Zn6SbAs3 in Ia-3 was studied in HSE06+D3, where its calculated energy band gap equals 0.26 eV.
Nb₂FeNiLaCa₂SrO₁₂ in Cc was studied in DFT-HSE06, where its calculated energy band gap equals 3.04 eV.
PtSr₂PI in R3m was studied in r²SCAN+rVV10, where its calculated energy band gap equals 0.00 eV.
Within DFT-r2SCAN, Hf₃Ni₃Bi₄ intermetallic in I4̄3d is found to have a calculated energy band gap of 0.72 eV.
Within DFT-HSE06, magnesium cadmium telluride (Mg₃CdTe₄) in P4̄3m is found to have a calculated energy band gap of 2.76 eV. Experiment gives Mg3CdTe4 (alloy, F-43m) a band gap of 2.8 eV (film).
aluminum phosphide (Al₉P) in P4/m was studied in DFT-r2SCAN, where its calculated energy band gap equals 0.00 eV.
Within DFT-HSE06, BeCu₅Te₈Cl₈ in Ibam is found to have a calculated energy band gap of 0.85 eV.
Within DFT-r2SCAN, Ga₃Ge₆N₁₁ in Cm (NSP calculation) is found to have a calculated energy band gap of 1.69 eV.
Within DFT-HSE06, ditungsten trioxide in R3̄c is found to have a calculated energy band gap of 0.00 eV.
CuAsF₅ in C2/c was studied in r²SCAN+rVV10, where its calculated energy band gap equals 1.93 eV.
Within DFT-r2SCAN, TaPtGa in F-43m is found to have a calculated energy band gap of 1.26 eV.
Within DFT-r2SCAN, calcium cobalt carbide (CaCo₃C) in Pm3̄m is found to have a calculated energy band gap of 0.00 eV.
Within r²SCAN+U, MnCa₃AsF₅ in R3̄m is found to have a calculated energy band gap of 1.44 eV.
Ca₄GeSi₄O₁₄·5H₂O in P1 was studied in DFT-HSE06, where its calculated energy band gap equals 5.81 eV.
Within DFT-HSE06, magnesium ruthenium oxide (MgRu₂O₆) in P4₂/mnm is found to have a calculated energy band gap of 1.34 eV.
Within r²SCAN+rVV10, Li₂PdO₆H₆ in P3̄ is found to have a calculated energy band gap of 2.43 eV.